Ca$_{2}$ScTaO$_{6}$ in P4/mmm by MACE-MPA-0 (machine-learned potential) (remark: without LO-TO splitting) => highest zone-center phonon 821 cm⁻¹
PtPdGe in P$\bar{6}$2m by SevenNet-l3i5 (machine-learned potential) (remark: without LO-TO splitting) => highest zone-center phonon 221 cm⁻¹
ordered InSe$_{0.5}$S$_{0.5}$ in R3m, at 6 GPa by PET-OMAD-S+D3(BJ) (machine-learned potential) (remark: without LO-TO splitting) => highest zone-center phonon 301 cm⁻¹
BaSrTi2O6 in Cm by DFT-PBEsol (remark: without LO-TO splitting) => highest zone-center phonon 732 cm⁻¹
ordered GaP$_{0.5}$As$_{0.5}$ in Pmn2$_{1}$ by GFN1-xTB (tight binding) (remark: without LO-TO splitting) => highest zone-center phonon 321 cm⁻¹
NbSiBi in P4/nmm by PET-OMat-S (machine-learned potential) (remark: without LO-TO splitting) => highest zone-center phonon 343 cm⁻¹
ZrSiO$_{4}$ in F$\bar{4}$3m, -1.5% biaxial strain in the (110) plane by AM05 (remark: without LO-TO splitting) => highest zone-center phonon 1062 cm⁻¹; vs lab value: unstrained ZrSiO4 (zircon, tetragonal, I41/amd): highest zone-centre phonon 1008 cm⁻¹ (Raman spectroscopy)
CSi$_{3}$ in R3m by DFT-PBE (remark: without LO-TO splitting) => highest zone-center phonon 702 cm⁻¹
ordered In$_{0.4}$Al$_{0.6}$P$_{0.4}$As$_{0.6}$ in R3m, at 2 GPa by DFT-PBEsol (remark: without LO-TO splitting) => highest zone-center phonon 436 cm⁻¹
C, sheet, +2.4% uniaxial strain in its plane, at right angles to a shortest lattice vector by DFT-PBE (remark: without LO-TO splitting) => highest zone-center phonon 1541 cm⁻¹
HfS$_{2}$ in Pa$\bar{3}$ by DFT-PBE (remark: without LO-TO splitting) => highest zone-center phonon 344 cm⁻¹; vs lab value: HfS2 (P-3m1): highest zone-centre phonon 336 cm⁻¹ (single crystal, Raman scattering)
ordered Zr$_{0.5}$Ti$_{0.5}$Si in Cmmm by DFT (LDA) (remark: without LO-TO splitting) => highest zone-center phonon 357 cm⁻¹
LaCu$_{2}$ in P6/mmm by DFT-PBEsol (remark: without LO-TO splitting) => highest zone-center phonon 191 cm⁻¹
ordered Sc$_{0.75}$Al$_{0.25}$N in Pm$\bar{3}$m by PET-MAD-S 1.6 (machine-learned potential) (remark: without LO-TO splitting) => highest zone-center phonon 561 cm⁻¹
TiPt$_{3}$Al$_{8}$ in C222 by PET-OMat-S (machine-learned potential) (remark: without LO-TO splitting) => highest zone-center phonon 391 cm⁻¹
Pb$_{3}$S$_{2}$Te in I4/mmm by PET-OMat-S (machine-learned potential) (remark: without LO-TO splitting) => highest zone-center phonon 170 cm⁻¹
BaPbHf2O6 in Cm by DFT-PBEsol (remark: doubtful: it relaxed to a cell whose proportions differ from the given one's by over 8%; without LO-TO splitting) => highest zone-center phonon 748 cm⁻¹
ordered CdS$_{0.25}$Se$_{0.25}$Te$_{0.5}$ in Pm by DFT-PBEsol (remark: without LO-TO splitting) => highest zone-center phonon 260 cm⁻¹
InGaAsSb in R3m, at 2 GPa by PET-OMat-S (machine-learned potential) (remark: without LO-TO splitting) => highest zone-center phonon 241 cm⁻¹
HfOs in Pm-3m, -1% biaxial strain in the (111) plane by DFT-PBE (remark: without LO-TO splitting) => highest zone-center phonon 157 cm⁻¹
hcp La in P63/mmc by DFT-r2SCAN (remark: without LO-TO splitting) => highest zone-center phonon 59 cm⁻¹
ordered Cd$_{0.5}$Zn$_{0.5}$Te in P3m1, +1% biaxial strain in the (0001) plane, other dimensions held by PET-MAD-S 1.6 (machine-learned potential) (remark: without LO-TO splitting) => highest zone-center phonon 171 cm⁻¹
Tl3ClBr2 in P-6m2, +2.4% biaxial strain in the (0001) plane by DFT-PBE (remark: without LO-TO splitting) => highest zone-center phonon 125 cm⁻¹
ordered Zn$_{0.5}$Hg$_{0.5}$S$_{0.5}$Te$_{0.5}$ in P4/mmm by MACE-MPA-0 (machine-learned potential) (remark: without LO-TO splitting) => highest zone-center phonon 203 cm⁻¹